Simulation summary

NiAuIn2 in #123 (at 10 GPa) was studied in MACE-MPA-0 (machine-learned potential), where its lowest optical phonon at the zone centre (negative if imaginary) equals 56.19 cm⁻¹.
Within PBEsol, InGa2AlN2As2 in #6 (at 6 GPa) is found to have a volume of 16.3 Å³ per atom.
In2Al2N3P in #8 was studied in r²SCAN (remark: without LO-TO splitting), where its highest zone-center phonon frequency equals 686 cm⁻¹.
molybdenum ditelluride (MoTe2) in #58 was studied in optPBE-vdW, where its density of states within about 0.2 eV of the Fermi level equals 0.424 states/eV per atom.
WZ aluminum arsenide was studied in GFN1-xTB (tight binding), where its energy relative to the zinc blende structure equals 0.25 meV/atom.
Within PBEsol+SOC, MnScAlS2Se2 in #1 is found to have a net magnetic moment of 0.71 μB per atom.
Within BEEF-vdW, Pt3Zn in #123 is found to have a volume of 15.4 Å³ per atom. As measured, Pt3Zn (Pm-3m) has a volume of 14.75 Å³/atom (diffraction).
Mg2ScZrAu2Cu2 in #115 was studied in PBEsol, where its elastic constant C33 equals 139.8 GPa, its elastic constant C44 equals 54.44 GPa, its Poisson's ratio (Hill average) equals 0.346, its longitudinal speed of sound in a polycrystal equals 4.279 km/s, its transverse speed of sound in a polycrystal equals 2.078 km/s and its elastic Debye temperature equals 270.2 K.
Within PBEsol, HgMgSe2 in #26 (under biaxial strain of +3.6% in the (001) plane) is found to have a lowest optical phonon at the zone centre (negative if imaginary) of 22.03 cm⁻¹.
Within HSE06, L12 TiPd3 (ε_biax = +1.5% in the (111) plane, all other strains zero) (remark: doubtful: the average over energy may be far from the value at the Fermi level itself, and can even change the other way) is found to have a density of states within about 0.2 eV of the Fermi level of 0.326 states/eV per atom.
Within r2SCAN+SOC, LaAu2Zn2 in #139 (uniaxial [001] strain of +0.5%) is found to have a density of states within about 0.2 eV of the Fermi level of 0.568 states/eV per atom.
Within HSE06, Zn6ZrO8 in Fm-3m is found to have a mean electron effective mass of 0.25 electron masses.